Simulation summary

With RPBE, we obtain for SrCd in Pm$\bar{3}$m (under +3.38% shear between [001] and [110]) (remark: doubtful: the differences between the cells may be largely numerical noise or rounding) a Drude plasma energy (mean over directions) of 4.981 eV and a resistivity times mean free path, ρλ (mean over directions) of 14.92 10⁻¹⁶ Ω m².
Calculations on TaMoCO in P3m1 with DFT-PBEsol (remark: doubtful) yield a Drude plasma energy (mean over directions) of 4.776 eV and a Drude plasma energy (in the basal plane) of 5.562 eV.
With DFT-PBE, we obtain for 3C-elemental silver a Drude plasma energy (mean over directions) of 8.993 eV, a resistivity times mean free path, ρλ (mean over directions) of 8.654 10⁻¹⁶ Ω m², a Poisson's ratio (Hill average) of 0.361, a longitudinal speed of sound in a polycrystal of 3.574 km/s, a transverse speed of sound in a polycrystal of 1.665 km/s and an elastic Debye temperature of 213.7 K. Experimentally, it has a plasma energy of 9.2 eV (Drude fit with constant interband permittivity), a Poisson's ratio of 0.367 (isotropic), a longitudinal speed of sound of 3.65 km/s (isotropic), a transverse speed of sound of 1.677 km/s (298 K) and a Debye temperature of 220 K (fcc).
With DFT-PBEsol, we obtain for ScAuGe in P63mc (at 2.5 GPa) a Drude plasma energy (mean over directions) of 1.589 eV, a Drude plasma energy (in the basal plane) of 1.752 eV, a Drude plasma energy (along c) of 1.198 eV, a resistivity times mean free path, ρλ (mean over directions) of 69.69 10⁻¹⁶ Ω m², a resistivity times mean free path, ρλ (in the basal plane) of 70.76 10⁻¹⁶ Ω m² and a resistivity times mean free path, ρλ (along c) of 67.64 10⁻¹⁶ Ω m².
With DFT-PBEsol, we obtain for rock-salt LaSb in Fm-3m (remark: doubtful) a Drude plasma energy (mean over directions) of 1.667 eV and a resistivity times mean free path, ρλ (mean over directions) of 91.17 10⁻¹⁶ Ω m².
With DFT-PBEsol, we obtain for rutile-type osmium dioxide a Drude plasma energy (mean over directions) of 3.445 eV, a Drude plasma energy (in the basal plane) of 3.496 eV, a Drude plasma energy (along c) of 3.341 eV, a resistivity times mean free path, ρλ (mean over directions) of 15.33 10⁻¹⁶ Ω m², a resistivity times mean free path, ρλ (in the basal plane) of 14.90 10⁻¹⁶ Ω m² and a resistivity times mean free path, ρλ (along c) of 16.26 10⁻¹⁶ Ω m².
Calculations on β-LiAl in Fd-3m (at 10 GPa) with DFT-PBEsol (remark: doubtful) yield a Drude plasma energy (mean over directions) of 2.892 eV.
With DFT-PBEsol, we obtain for PdAg in P4/mmm (constrained to the PdZn lattice) a Drude plasma energy (mean over directions) of 6.788 eV, a Drude plasma energy (in the basal plane) of 6.961 eV, a Drude plasma energy (along c) of 6.427 eV, a resistivity times mean free path, ρλ (mean over directions) of 9.184 10⁻¹⁶ Ω m², a resistivity times mean free path, ρλ (in the basal plane) of 8.348 10⁻¹⁶ Ω m² and a resistivity times mean free path, ρλ (along c) of 11.48 10⁻¹⁶ Ω m².
With DFT-r2SCAN, we obtain for TaWMo$_{2}$ in Fm$\bar{3}$m a Drude plasma energy (mean over directions) of 7.427 eV, a resistivity times mean free path, ρλ (mean over directions) of 7.871 10⁻¹⁶ Ω m², a Poisson's ratio (Hill average) of 0.306, a longitudinal speed of sound in a polycrystal of 5.486 km/s, a transverse speed of sound in a polycrystal of 2.903 km/s and an elastic Debye temperature of 382.1 K.
With DFT-PBE, we obtain for B2 IrAl in Pm-3m (-0.5% biaxial strain in the (001) plane) a Drude plasma energy (mean over directions) of 4.340 eV, a Drude plasma energy (in the basal plane) of 4.269 eV, a Drude plasma energy (along c) of 4.479 eV, a resistivity times mean free path, ρλ (mean over directions) of 23.59 10⁻¹⁶ Ω m², a resistivity times mean free path, ρλ (in the basal plane) of 25.43 10⁻¹⁶ Ω m² and a resistivity times mean free path, ρλ (along c) of 20.62 10⁻¹⁶ Ω m².
Calculations on LaCuSi in P6$_{3}$/mmc with DFT-r2SCAN yield a Drude plasma energy (mean over directions) of 2.312 eV, a Drude plasma energy (in the basal plane) of 2.654 eV, a Drude plasma energy (along c) of 1.396 eV, a resistivity times mean free path, ρλ (mean over directions) of 41.47 10⁻¹⁶ Ω m², a resistivity times mean free path, ρλ (in the basal plane) of 33.44 10⁻¹⁶ Ω m² and a resistivity times mean free path, ρλ (along c) of 79.72 10⁻¹⁶ Ω m².
With DFT-PBE, we obtain for hcp zinc a Drude plasma energy (mean over directions) of 9.011 eV, a Drude plasma energy (in the basal plane) of 8.428 eV, a Drude plasma energy (along c) of 10.08 eV, a resistivity times mean free path, ρλ (mean over directions) of 9.435 10⁻¹⁶ Ω m², a resistivity times mean free path, ρλ (in the basal plane) of 10.41 10⁻¹⁶ Ω m² and a resistivity times mean free path, ρλ (along c) of 7.948 10⁻¹⁶ Ω m². Experimentally, Zn (P63/mmc) has a plasma energy of 10.01 eV.
With DFT-r2SCAN, we obtain for VZr$_{2}$N$_{3}$ in I4/mmm (remark: not the ground state; doubtful) a Drude plasma energy (mean over directions) of 5.194 eV, a Drude plasma energy (in the basal plane) of 5.713 eV, a Drude plasma energy (along c) of 3.957 eV, a resistivity times mean free path, ρλ (mean over directions) of 15.24 10⁻¹⁶ Ω m², a resistivity times mean free path, ρλ (in the basal plane) of 12.64 10⁻¹⁶ Ω m² and a resistivity times mean free path, ρλ (along c) of 25.89 10⁻¹⁶ Ω m².
With DFT-PBEsol, we obtain for SrMg$_{2}$Si$_{2}$ in P$\bar{3}$m1 a Drude plasma energy (mean over directions) of 4.204 eV, a Drude plasma energy (in the basal plane) of 4.347 eV, a Drude plasma energy (along c) of 3.904 eV, a resistivity times mean free path, ρλ (mean over directions) of 12.59 10⁻¹⁶ Ω m², a resistivity times mean free path, ρλ (in the basal plane) of 11.65 10⁻¹⁶ Ω m² and a resistivity times mean free path, ρλ (along c) of 15.01 10⁻¹⁶ Ω m².
With DFT-r2SCAN, we obtain for PtCoO2 in R-3m (+4.5% biaxial strain in the (0001) plane) a Drude plasma energy (mean over directions) of 4.653 eV, a Drude plasma energy (in the basal plane) of 5.698 eV, a Drude plasma energy (along c) of 0.114 eV, a resistivity times mean free path, ρλ (mean over directions) of 23.38 10⁻¹⁶ Ω m², a resistivity times mean free path, ρλ (in the basal plane) of 15.59 10⁻¹⁶ Ω m² and a resistivity times mean free path, ρλ (along c) of 40610 10⁻¹⁶ Ω m².
Calculations on RuRhAl$_{2}$ in P4/mmm (SL with (m, n) = (1, 1)) with DFT-PBE yield a Drude plasma energy (mean over directions) of 5.704 eV, a Drude plasma energy (in the basal plane) of 5.710 eV, a Drude plasma energy (along c) of 5.691 eV, a resistivity times mean free path, ρλ (mean over directions) of 10.77 10⁻¹⁶ Ω m², a resistivity times mean free path, ρλ (in the basal plane) of 10.33 10⁻¹⁶ Ω m² and a resistivity times mean free path, ρλ (along c) of 11.76 10⁻¹⁶ Ω m².